Simulation summary

[HSE06] Fe3Cr3W8N16 in #164: calculated band gap = 0.0 eV
[HSE06] ZnSi3P2 in #119: calculated band gap = 0.7 eV
[DD-RSH-CAM with spin-orbit coupling] Be3TeSe2 in #36: calculated band gap = 3.8 eV
[HSE06] lead lutetium tantalate in #146: calculated band gap = 4.1 eV
[HSE06] MgGe2Te2 in #164: calculated band gap = 0.0 eV
[HSE06] CdZnI4 in I41cd: calculated band gap = 3.5 eV
[HSE06] Ra4Ba4PtHf7O24 in #156: calculated band gap = 4.2 eV
[HSE06] half-Heusler HfPtGe: calculated band gap = 1.5 eV
[G0W0 with spin-orbit coupling] SrAl2C2 in #164: calculated band gap = 1.3 eV
[G0W0 with spin-orbit coupling] CaAg2Te2 in #164: calculated band gap = 1.8 eV
[HSE06+D3] Cu2ZnSiTe4 in #121: calculated band gap = 1.2 eV [expt.: band gap = 1.47 eV (tetragonal)]
[HSEsol] LaMg3Sb3 in #194: calculated band gap = 0.8 eV
[r2SCAN+U+rVV10] MnV5Cl12 in P-3m1: calculated band gap = 2.7 eV
[HSE06] lanthanum aluminum oxide in #74: calculated band gap = 5.1 eV [expt.: LaAlO3 (R-3c): band gap = 5.6 eV (single crystal, optical measurement)]
[HSE06] GeSb12O20 in #197: calculated band gap = 3.4 eV
[HSEsol] CdP2 in C2221: calculated band gap = 2.1 eV [expt.: CdP2 (phase not stated): band gap = 2.02 eV]